Within GGA-PBEsol, H$_{\mathrm{i}}$[0] in SnSiGeO$_6$ (#1) (27-site supercell, all Δμ = 0 relative to the elemental phases) is found to have an E$_f$ of 0.41 eV.
Within PBE+D3(BJ), the (010) surface of AuCuSn2 (Imm2) (10.5 Å film) is found to have an E$_{vac}$ − E$_F$ of 4.52 eV.
Hf$_2$Ti$_2$NbC$_5$ (#44) was studied in r²SCAN, where its volume equals 11.3 Å3/atom.
Within GGA-PBE, a (11$\bar{2}$0)-oriented slab of ordered Mg$_{0.5}$Zn$_{0.5}$Se (approx. thickness: 8 Å, orientation: {110} (parent cubic basis), substitution: Te for outermost Se) is found to have an E$_{vac}$ − E$_{CBM}$ of 3.54 eV.
P substituting for O (site 4 of 12) in WMo3O12 (Pm) (8.33% P) was studied in rVV10 (remark: doubtful: the moment doesn't fit the electron count, so bands are partly filled on this k-mesh), where its total spin magnetic moment of the cell equals 0.835 Bohr magnetons and its maximum local spin moment equals 0.327 Bohr magnetons.
Within GGA-PBEsol, YBiAlGaO$_6$ (#146) is found to have a formation energy per atom of -2.46 eV per atom.
an alpha-BeO(10$\bar{1}$0) slab (t$_{film}$ = 4.7 Å) was studied in HSE06@PBE, where its theoretical minimum direct band gap equals 7.061 eV. Measurements on bulk BeO (wurtzite, P63mc) find a band gap of 10.6 eV.
Within LDA, a NiCu$_6$(1 0 0) slab (#12) (t$_{film}$ = 12.4 Å) (remark: doubtful: it includes the strain energy of another functional's geometry) is found to have a specific surface energy of 2.02 J/m^2.
Cr3Mo (Fm-3m) was studied in GGA-PBE, where its mass per unit volume equals 8.263 g/cc, its average nearest-neighbor distance equals 2.543 Å, its cell parameter a equals 5.873 Å, its average distance from Cr to its 8 nearest neighbors equals 2.543 Å and its average distance from Mo to its 8 nearest neighbors equals 2.543 Å.
Within GGA-PBE, Zr$_{\mathrm{Ti}}$ in L12 TiPd$_3$ (#221) (1 of 8 replaced) is found to have a density of states within about 0.4 eV of the Fermi energy of 0.352 states/eV per atom.
A two-dimensional structure of MgH$_4$ZnO$_4$ (#10) (2L) was studied in PBE+D3, where its E$_{vac}$ − E$_{VBM}$ equals 3.87 eV.
Within PBEsol+D3, V$_{\mathrm{P}}^{×}$ (site 2 of 3) in tetragonal Be$_{4}$AgLi$_{3}$P$_{4}$ (I4mm, #107) (supercell size: 24 atoms) is found to have a theoretical widest band gap in the vicinity of the Fermi level of 0.512 eV and a theoretical occupied-unoccupied gap of 0.000 eV.